{"formula": "BaZrO3", "sg": "R-3", "xc": "HSE06", "theoretical smallest direct gap [eV]": 6.051, "measured": "BaZrO3 (cubic perovskite, Pm-3m): smallest direct gap = 4.86 eV (UV-visible transmittance)"}
{"formula": "barium silver gold oxide Ba2AgAuO4", "sg": "C2/m, monoclinic", "xc": "LAK", "theoretical smallest direct gap [eV]": 1.448}
{"formula": "Mg2AsH", "sg": "R-3m, rhombohedral", "xc": "HSE06", "theoretical smallest direct gap [eV]": 2.990}
{"formula": "scandium gallium nitride ScGaN2", "sg": "P2/m, monoclinic", "xc": "HSE06", "theoretical smallest direct gap [eV]": 2.453}
{"formula": "CdSiF6", "sg": "R-3, rhombohedral", "case": "(10-10) biaxial strain, ε = +2%", "xc": "DD-PBE0", "theoretical smallest direct gap [eV]": 11.58}
{"formula": "magnesium carbide MgC2", "sg": "P4_2/mnm, tetragonal", "case": "(110) biaxial strain, ε = +0.8%", "xc": "HSE06", "theoretical smallest direct gap [eV]": 4.071}
{"formula": "scandium gallium aluminum nitride ScGa2Al2N5", "sg": "R3m, rhombohedral", "case": "(0001) biaxial strain, ε = +1%", "xc": "GW (G₀W₀@HSE06)", "theoretical smallest direct gap [eV]": 4.103}
{"formula": "CsYTe2", "sg": "R3m", "case": "on the lattice of CsBiTe2", "xc": "vdW-DF-C09", "theoretical smallest direct gap [eV]": 1.888}
{"formula": "rhombohedral BaTiO3", "sg": "R3m, rhombohedral", "case": "(0001) biaxial strain, ε = +0.8%", "xc": "PBEsol", "theoretical smallest direct gap [eV]": 2.720, "measured": "unstrained BaTiO3 (tetragonal, P4mm): smallest direct gap = 3.05 eV (single crystal, 298 K, from k^2 extrapolation, optical absorption edge)"}
{"formula": "rubidium potassium bromide RbKBr2", "sg": "Fm-3m, cubic", "case": "in the unit cell of RbKCl2", "xc": "revPBE0", "theoretical smallest direct gap [eV]": 6.574}
{"formula": "B3N2P", "sg": "Imm2, orthorhombic", "case": "(100) biaxial strain, ε = +2.4%", "xc": "evGW0@r²SCAN", "theoretical smallest direct gap [eV]": 1.587}
{"formula": "GeAsSe", "sg": "Pnna", "case": "+1.5% uniaxial strain along [010]", "xc": "HSE06+D3(BJ)", "theoretical smallest direct gap [eV]": 2.454}
{"formula": "AgAlS2", "sg": "P3m1", "case": "-1.5% biaxial strain in the (0001) plane", "xc": "HISS", "theoretical smallest direct gap [eV]": 3.388, "measured": "unstrained AgAlS2 (I-42d): band gap = 3.13 eV (single crystal, room-temperature gap)"}
{"formula": "tin silicide SnSi2", "sg": "I-4m2, tetragonal", "case": "(001) biaxial strain, ε = -2%", "xc": "HSE06", "theoretical smallest direct gap [eV]": 0.902}
{"formula": "AlBP2", "sg": "P3m1, trigonal", "case": "under uniaxial strain of +1.5% in the [1-100] direction", "xc": "HSE06", "theoretical smallest direct gap [eV]": 1.948}
{"formula": "RbAgH2Br4", "sg": "I222, orthorhombic", "xc": "PBEsol", "theoretical smallest direct gap [eV]": 3.060}
{"formula": "zinc-blende SiC", "case": "applied [110]–[001] shear of +1.5%", "xc": "PBEsol", "theoretical smallest direct gap [eV]": 4.341, "measured": "unstrained SiC (cubic, F-43m): smallest direct gap = 6.0 eV (300 K)"}
{"formula": "zinc gallium telluride ZnGa2Te4", "sg": "P-42m, tetragonal", "case": "in the unit cell of ZnAl2Te4", "xc": "HSE06", "theoretical smallest direct gap [eV]": 1.415, "measured": "unstrained ZnGa2Te4 (defect chalcopyrite, I-4): band gap = 1.35 eV (298 K, structure assignment uncertain)"}
{"formula": "titanium sulfide TiS2", "sg": "P4_2/mnm, tetragonal", "case": "at a pressure of 6 GPa", "xc": "GFN1-xTB (tight binding)", "remark": "doubtful: the gap is so narrow that the bands may be crossed or inverted", "theoretical smallest direct gap [eV]": 0.133}
{"formula": "SnSeS", "sg": "P2/m, monoclinic", "xc": "DD-RSH-CAM", "theoretical smallest direct gap [eV]": 1.923}
{"formula": "copper indium aluminum sulfide CuIn4AlS8", "sg": "P-42m, tetragonal", "case": "in the unit cell of CuIn4AlSe8", "xc": "PBEsol", "theoretical smallest direct gap [eV]": 0.393}
{"formula": "SrCaPI", "sg": "R3m, rhombohedral", "case": "in the unit cell of SrCaAsI", "xc": "HSE06", "theoretical smallest direct gap [eV]": 2.748}
{"formula": "gallium oxide GaO", "sg": "I4/mmm, tetragonal", "xc": "HSE06", "theoretical smallest direct gap [eV]": 2.822}
{"formula": "β-Y2Si2O7", "sg": "C2/m, monoclinic", "case": "(100)-plane biaxial strain: +1.5%, cell clamped out of plane", "xc": "HSE06", "theoretical smallest direct gap [eV]": 6.497}